DFT results

- D022 niobium trialuminide (I4/mmm): BEEF-vdW lattice parameter a 3.850 Å, unit cell dimension c 8.624 Å [experimental value: a = 3.841, c = 8.609 Å (D0_22)]
- RbAg$_{2}$SbS$_{4}$ (P3$_{2}$21): DFT-r2SCAN lattice parameter a 6.668 Å, unit cell dimension c 16.762 Å [experimental value: a = 6.63, c = 16.7 Å (diffraction)]
- spinel trigermanium tetranitride: DFT-r2SCAN lattice parameter a 8.248 Å [experimental value: a = 8.213 Å (γ, spinel)]
- PdPb2 (I4/mcm): DFT-HSE06 lattice parameter a 6.861 Å, unit cell dimension c 5.986 Å [experimental value: a = 6.865, c = 5.844 Å (C16)]
- Co2MnGe (Fm-3m): DFT-PBEsol lattice parameter a 5.655 Å [experimental value: a = 5.743 Å (L21, 298 K)]
- theta-Fe$_{4}$Al$_{13}$ (C2/m): HSEsol lattice parameter a 15.408 Å, lattice constant b 8.055 Å, unit cell dimension c 12.350 Å, β 107.65 degrees [experimental value: a = 15.495, b = 8.084, c = 12.491 Å (monoclinic, powder XRD, on the paper's own axes)]
- MnPt (P4/mmm): DFT-PBEsol lattice parameter a 2.754 Å, unit cell dimension c 3.681 Å [experimental value: a = 2.83, c = 3.665 Å (L1_0, primitive tetragonal cell)]
- euclase (BeAlSiO$_{4}$(OH)): PBE+D3 lattice parameter a 4.647 Å, lattice constant b 14.356 Å, unit cell dimension c 4.797 Å, β 100.25 degrees [experimental value: c = 4.633 Å (euclase, monoclinic, single crystal, 300 K, P21/a setting, single-crystal XRD, on the paper's own axes)]